First-principles data

- Nb2TaW6 in C2/m: DFT-HSE06 volume 16 Å³ per atom
- Sc$_{3}$Tl in Pm$\bar{3}$m, No. 221: vdW-DF-cx volume 23 Å³ per atom
- Ba2Sc2O5 in P4/mmm: DFT-PBEsol volume 15 Å³ per atom
- FeTi2S4 in Fd-3m, at 6 GPa: optB88-vdW volume 17 Å³ per atom
- PtS$_{2}$Se$_{2}$Ti in Pm, No. 6: MACE-MPA-0+D3(BJ) (machine-learned potential) volume 20 Å³ per atom
- CuMn2InTe4 in I-42m: DFT-HSE06 volume 31 Å³ per atom
- AlNTi$_{2}$ MAX phase, +1.6% [0001] uniaxial strain: DFT-r2SCAN volume 13 Å³ per atom
- VWZn in P3m1, +2% biaxial strain in the (11-20) plane: BEEF-vdW volume 15 Å³ per atom
- fcc Rh, -1.2% [111] uniaxial strain: DFT-PBEsol volume 13 Å³ per atom [lab value: unstrained Rh (Fm-3m): volume 13.75 Å³/atom (diffraction)]
- CoGePt$_{3}$Si$_{3}$ in Pm, No. 6: DFT-PBEsol volume 14 Å³ per atom
- Ti3Cr2N4 in C2/m, at 4 GPa: DFT-PBEsol volume 9 Å³ per atom
- NiO$_{6}$Sc$_{2}$V in P2$_{1}$/c, No. 14: DFT-PBEsol (remark: doubtful) volume 10 Å³ per atom
- AgAuO$_{2}$ in R$\bar{3}$m, No. 166: DFT-PBEsol volume 15 Å³ per atom
- ordered W$_{0.6}$Mo$_{0.4}$ in Fmmm, No. 69: DFT (LDA) volume 15 Å³ per atom
- MoN$_{2}$Zn in P6$_{3}$mc, No. 186: BLYP volume 11 Å³ per atom
- InPt$_{2}$Ti$_{2}$ in P4/mbm, No. 127: OFR2 volume 17 Å³ per atom
- AlFe$_{3}$Mg$_{2}$ in R$\bar{3}$m, No. 166: PET-OMat-S (machine-learned potential) volume 15 Å³ per atom
- monoclinic BaBiO$_{3}$ in C2/m, No. 12, +3% [001] uniaxial strain: DFT-PBEsol volume 17 Å³ per atom [lab value: unstrained BaBiO3 (C2/m): volume 16.42 Å³/atom (diffraction)]
- Ag$_{2}$Se$_{2}$SnTe in Cmc2$_{1}$, No. 36, at 0.5 GPa: DFT-r2SCAN volume 29 Å³ per atom
- BaSnCuSe3 in P21/m, -1% biaxial strain in the (010) plane: DFT-PBEsol volume 26 Å³ per atom
- WZr$_{8}$ in I4/mmm, No. 139, (001) biaxial strain, ε = +1%: DFT-PBEsol volume 21 Å³ per atom
- NbRu3O8 in C2/m: DFT-r2SCAN volume 11 Å³ per atom
- ZnHgSSe in P3m1: HSEsol volume 24 Å³ per atom
- AgAl$_{6}$Co in R$\bar{3}$, No. 148: DFT-r2SCAN volume 18 Å³ per atom
- C$_{4}$Ga$_{4}$Si in P6$_{3}$mc, No. 186, (0001) biaxial strain, ε = -0.75%: DFT-PBEsol volume 12 Å³ per atom
- ordered Si$_{0.5}$Ge$_{0.125}$Sn$_{0.375}$ in P3m1, No. 156: DFT-r2SCAN volume 26 Å³ per atom
- AuInNi$_{2}$Sn$_{4}$ in P$\bar{3}$m1, No. 164, (11$\bar{2}$0) biaxial strain, ε = -1%: PET-MAD-S 1.6 (machine-learned potential) volume 20 Å³ per atom
- CdPbSe$_{4}$Sn$_{2}$ in P2/m, No. 10: DFT (LDA) volume 25 Å³ per atom
- SSe$_{3}$Te$_{2}$TiZr$_{2}$ in Cm, No. 8: r2SCAN+D3(BJ) volume 26 Å³ per atom
- AuC$_{2}$Cr$_{4}$Ge in P$\bar{6}$m2, No. 187: DFT-r2SCAN volume 11 Å³ per atom
- Heusler Co$_{2}$MnSn, (111) biaxial strain, ε = +1.5%: DFT-r2SCAN volume 13 Å³ per atom [lab value: unstrained Co2MnSn (Fm-3m): volume 13.57 Å³/atom (diffraction)]
- GeRh$_{2}$SiSr in I4mm, No. 107: TM volume 18 Å³ per atom